{"compound": "cubic Ta₃Ba₄LiO₁₂", "space_group": "Im3̄m", "method": "DD-r²SCANH", "calculated lowest direct band-gap energy E_dir [eV]": 5.194, "median optical excitation energy [eV]": 10.89}
{"compound": "orthorhombic C₂N₂Se", "space_group": "Pbca", "system": "on the lattice of C2N2S", "method": "r²SCAN0", "calculated lowest direct band-gap energy E_dir [eV]": 5.502}
{"compound": "monoclinic Zn₄PbS₃Se₂", "space_group": "C2/m", "method": "HSE06", "calculated lowest direct band-gap energy E_dir [eV]": 1.245}
{"compound": "monoclinic Zn₆HgCdTe₈", "space_group": "Cm", "system": "+1.5% uniaxial strain along [010]", "method": "HSE06", "calculated lowest direct band-gap energy E_dir [eV]": 1.471}
{"compound": "cubic BiAgSrBa", "space_group": "F4̄3m", "method": "HSE06", "remark": "doubtful", "calculated lowest direct band-gap energy E_dir [eV]": 0.752}
{"compound": "rhombohedral Sn₂Sr₃GeF₁₈", "space_group": "R32", "method": "PBEsol+D3", "calculated lowest direct band-gap energy E_dir [eV]": 5.402}
{"compound": "cubic H₈N₂ClF", "space_group": "F4̄3m", "method": "vdW-DF3-opt1", "calculated lowest direct band-gap energy E_dir [eV]": 5.464}
{"compound": "monoclinic ZnMgPb₂Se₄", "space_group": "Pm", "method": "HSE06", "calculated lowest direct band-gap energy E_dir [eV]": 2.547, "directionally averaged hole effective mass (harmonic mean) [m0]": 0.628}
{"compound": "baddeleyite-type TaNO", "system": "at 10 GPa", "method": "DD-PBE0", "calculated lowest direct band-gap energy E_dir [eV]": 3.138, "measured": "TaNO (P21/c) at ambient pressure: smallest direct gap = 2.67 eV (powder, optical)"}
{"compound": "ZrMo2O8", "space_group": "P-3m1", "system": "-1% uniaxial strain along [1-100]", "method": "rev-vdW-DF2", "remark": "doubtful: it relaxed to a cell whose proportions differ from the given one's by over 8%", "calculated lowest direct band-gap energy E_dir [eV]": 3.161}
{"compound": "tin disulfide", "system": "isolated sheet", "method": "LDA", "calculated lowest direct band-gap energy E_dir [eV]": 1.758}
{"compound": "trigonal Sn₃Br₄I₂", "space_group": "P3̄m1", "system": "+2% biaxial strain in the (0001) plane, other dimensions held", "method": "HSE06", "calculated lowest direct band-gap energy E_dir [eV]": 2.700}